With MACE-MPA-0 (machine-learned potential), we obtain for Ca3Au8 (Im-3m) a longitudinal wave velocity of the polycrystalline aggregate of 2.239 km/s, a polycrystalline transverse sound velocity of 0.955 km/s and a Debye characteristic temperature from elastic data of 112.5 K.
In experiments on Cd (P63/mmc), a = 2.979, c = 5.619 Å (hexagonal) and the density is 8.65 g/cm³ (hexagonal, 298 K). With DFT-PBEsol, we obtain for hcp Cd (P6₃/mmc, hexagonal) a unit-cell parameter a of 3.012 Å, a lattice constant c of 5.288 Å, a crystallographic density D_x of 8.986 g/cm^3, a mean nearest-neighbour (NN) spacing of 3.012 Å, a minimum first-shell coordination distance d_min of Cd of 3.012 Å and a first-shell Cd bond distance (max.) of 3.165 Å.
With DFT-PBE, we obtain for InAu2Sn (F-43m) (on the lattice of AgAu2Sn) a DOS near E_F (about ±0.2 eV) of 0.458 states/eV per atom and an average electron speed at the Fermi level of 11.17 10⁵ m/s.
Calculations on Cd5Zn3SSe7 (R3m) (-1.2% biaxial strain in the (0001) plane) with DFT-PBEsol yield a ΔE vs. the undeformed cell of 2.491 meV atom⁻¹ and a mean biaxial stress (tension positive) of -1.158 GPa.
Calculations on Cs₂FBr (R3̄m, rhombohedral) with revPBE+D3(BJ) yield a cell volume per atom of 38 Å3/atom.
As measured, Na (Im-3m) has a C44 of 4.2 GPa (300 K) and a Poisson's ratio of 0.34. With optB86b-vdW, we obtain for Na (Im3̄m, cubic) a stiffness matrix element C44 of 6.12 GPa and a ν_H of 0.342.
Calculations on Na₂AgBi₃S₆ (C2/m, monoclinic) (-1% equibiaxial strain in (001)) with DFT (LDA) yield a direction-averaged hole mass m_h (harmonic mean) of 0.455 m_e.
Calculations on Al₂AsN (P4/mmm, tetragonal) (uniaxially strained by -1.5% along [100]) with DFT-r2SCAN yield a cell volume per atom of 13 Å3/atom.
Calculations on Tl₅HgVO₆ (P3̄1c, trigonal) with PBE+U yield a ΔE_f of -1.0 eV atom⁻¹.
Calculations on SrCeO₃ (P3m1, trigonal) (+2.4% equibiaxial strain in (0001)) with DFT-PBE yield a cell volume per atom of 16 Å3/atom.
With DFT-PBEsol, we obtain for ScInGa₂O₆ (R3, rhombohedral) a unit-cell parameter a of 5.186 Å, a lattice constant c of 14.01 Å, a crystallographic density D_x of 6.036 g/cm^3, a mean nearest-neighbour (NN) spacing of 1.976 Å, a minimum first-shell coordination distance d_min of Sc of 2.043 Å and a first-shell Sc bond distance (max.) of 2.189 Å.
Experimentally, AgGd (Pm-3m) has a volume of 24.76 Å³/atom (diffraction). Calculations on B2 AgGd (Pm-3m) with SevenNet-0 (machine-learned potential) yield a cell volume per atom of 25 Å3/atom.
In the lab, Na6ZnSn2 (C2/m) shows a volume of 28.26 Å³/atom (293 K, diffraction). Calculations on Na₆ZnSn₂ (C2/m, monoclinic) with DFT-PBEsol yield a cell volume per atom of 28 Å3/atom.
Calculations on Sb₂PI (P3m1, trigonal) (P = 3 GPa) with DFT (LDA) yield a DOS near E_F (about ±0.4 eV) of 0.408 states/eV per atom.
With PBEsol+D3(BJ), we obtain for MgCd₂S₃ (Imm2, orthorhombic) (at the lattice parameters of MgCd₂Se₃) a direction-averaged hole mass m_h (harmonic mean) of 0.413 m_e.
Calculations on YFe5 (P6/mmm) (-3% biaxial strain in the (0001) plane) with DFT-r2SCAN yield a DOS near E_F (about ±0.2 eV) of 0.666 states/eV per atom, a degree of spin polarisation around E_F of -3.06 % and a largest atomic spin magnetic moment of 2.453 μB.
With DFT-PBEsol, we obtain for MgFeO₃ (R3̄, rhombohedral) a DOS near E_F (about ±0.2 eV) of 0.588 states/eV per atom, a degree of spin polarisation around E_F of -100 % and a largest atomic spin magnetic moment of 1.615 μB.
With AM05, we obtain for ordered CdTe₀.₇₅S₀.₂₅ (Cm, monoclinic) a direction-averaged hole mass m_h (harmonic mean) of 0.159 m_e.
With GW (G0W0@PBE), we obtain for HfPtS₂Se₂ (Pm, monoclinic) (+3% shear deformation between [010] and [100]) a calculated minimum vertical band gap of 1.393 eV.
When Bi2O2Se (I4/mmm) is measured, a = 3.88, c = 12.16 Å (tetragonal layered). With DFT-PBEsol, we obtain for Bi₂O₂Se (I4/mmm, tetragonal) a crystallographic density D_x of 9.656 g/cm^3, a mean nearest-neighbour (NN) spacing of 2.502 Å, a unit-cell parameter a of 3.871 Å, a lattice constant c of 12.14 Å and a ⟨d_NN⟩ (Bi site, 4-fold coordination) of 2.313 Å.
With MACE-MPA-0 (machine-learned potential), we obtain for PbCdSn₂S₄ (C2/m, monoclinic) (-1.5% equibiaxial strain in (100)) a cell volume per atom of 25 Å3/atom.
Experiment gives TiO2 (TiO2(B)) a band gap of 3.0 eV (n-type). With DFT-PBE, we obtain for TiO₂ (P6₂22, hexagonal) (at the lattice parameters of GeO₂) a calculated band gap of 3.9 eV.
Calculations on Fe₅Co₃B₄ (Cm, monoclinic) with MACE-MPA-0 (machine-learned potential) (remark: without LO-TO splitting) yield a maximum zone-center phonon frequency (no LO-TO splitting) of 534 cm-1.
With AM05, we obtain for TiSiO₄ (F4̄3m, cubic) a compression modulus of 115 GPa.